Calculated properties

Formula & Space group & Case & Theory & Remark & Result & measured \\
\hline
tetragonal Sc2InN3 & P4/nmm & - & hybrid DFT (HSE06) & - & theoretical Eg (direct) 1.280 eV & - \\
orthorhombic BSe (boron monoselenide) & Fmm2 & two-dimensional structure, 2 ML & HSE06+D3 & doubtful: the cell may not be fully relaxed & theoretical Eg (direct) 3.910 eV; hole effective mass mh* harmonically averaged over directions 6.618 m0 & - \\
monoclinic Hf3S4SeTe & Cm & - & HSE06+D3 & - & theoretical Eg (direct) 0.918 eV & - \\
trigonal MgZn2O3 & P-3m1 & - & HISS & - & theoretical Eg (direct) 4.830 eV & MgZn2O3 (alloy, P63mc): band gap 3.99 eV (film, optical transmission) \\
rhombohedral Cd2HgO3 & R-3m & - & HISS+SOC & - & theoretical Eg (direct) 2.404 eV & - \\
orthorhombic ordered PbS0.4Se0.2Te0.4 & Imm2 & - & revTPSS & - & theoretical Eg (direct) 0.403 eV & - \\
SrCa4S5 & C2/m & (110) surface, 11.4 Å film & BEEF-vdW & - & theoretical Eg (direct) 1.753 eV & - \\
KLi2As & R-3m & - & HISS & - & theoretical Eg (direct) 1.340 eV & - \\
In2Ga2AlSb5 & I-4m2 & (100) surface, 6.7 Å film & hybrid DFT (HSE06) & - & theoretical Eg (direct) 0.778 eV & - \\
monoclinic SnInS2Br & P21/m & - & MS0 & - & theoretical Eg (direct) 1.594 eV & - \\
trigonal KRhSe2 & P-3m1 & (10-10) surface plane, 16.5 Å thick film & DFT (r2SCAN) & - & theoretical Eg (direct) 0.658 eV & - \\
BiNO4 & Aem2 & - & r2SCAN+D3(BJ) & - & theoretical Eg (direct) 3.422 eV & - \\